Computed values

| Crystal | Symmetry | Case | experiment | Method | Remark | Result |
|---|---|---|---|---|---|---|
| Pd2Zn3 | P4/mmm | - | - | LDA | - | mass per unit volume 10.12 g/cc; mean nearest-neighbour (NN) spacing 2.605 Å; lattice parameter a 2.834 Å; cell parameter along the c axis 16.71 Å; first-shell ⟨d⟩ at the Zn site 2.665 Å |
| orthorhombic Cd2Cs2Cl3Br3 | Pmm2, no. 25 | - | - | PET-MAD-S 1.6+D3(BJ) (machine-learned potential) | - | formation energy per atom -1.75 eV/atom |
| NaCuClI | P4/mmm | - | - | BLYP | - | DOS within ~0.2 eV of EF 0.123 states/eV per atom |
| SnSi3C2Ge2 | Pmm2 | +2.4% biaxial strain in the (001) plane | - | r2SCAN | doubtful | elastic strain energy 2.317 meV per atom |
| tetragonal Mg2SSe | P4/mmm, no. 123 | +0.75% axial strain in the [110] direction | - | PBE | without LO-TO splitting | highest Γ-point phonon frequency 271 cm^-1 |
| monoclinic GeWO5 | Pm, no. 6 | at the lattice parameters of SnWO5 | - | PBEsol | - | mean nearest-neighbour (NN) spacing 1.833 Å; mean bond length between the Ge site and its 5 nearest neighbours 2.003 Å |
| ZrTiS4 | P-3m1 | +2.4% biaxial strain in the (0001) plane | - | PBE+D3(BJ) | without LO-TO splitting | highest Γ-point phonon frequency 349 cm^-1 |
| rhombohedral Al10CoMo | R-3, no. 148 | - | - | LDA | - | DOS within ~0.4 eV of EF 0.457 states/eV per atom |
| orthorhombic SnIn3Cu2Au2 | Pmm2, no. 25 | under biaxial strain of -1% in the (010) plane | - | PBE | - | mean atomic volume 20.4 A^3/atom |
| MgZnSe2 | R3m | +1.5% uniaxial strain along [11-20] | - | HSE06@PBE | - | computed Eg^dir 2.569 eV |
| KBiO2 | R-3m | on the lattice of RbBiO2 | - | PBE0@PBE | - | computed Eg^dir 3.550 eV |
| zinc-blende CdS | F-43m | -1% uniaxial strain along [111] | unstrained CdS (F-43m): volume = 24.81 Å³/atom (diffraction) | Stillinger-Weber (force field) | - | mean atomic volume 24.7 A^3/atom |
| tetragonal NbHfSr2O6 | I4/m, no. 87 | - | - | SevenNet-0 (machine-learned potential) | - | lowest zone-center optical phonon frequency (negative if imaginary) -39.18 cm^-1 |
| orthorhombic Al7Ni | Cmmm, no. 65 | - | - | r2SCAN | - | DOS within ~0.2 eV of EF 0.368 states/eV per atom |
| trigonal Ga3PAs2 | P3m1, no. 156 | - | - | PBEsol | - | formation energy per atom -0.33 eV/atom |
| CuAu-ordered GaInSb2 | - | strained +5.4% in shear between [110] and [001] | - | PBEsol | - | elastic strain energy 8.941 meV per atom; τ 1.701 GPa |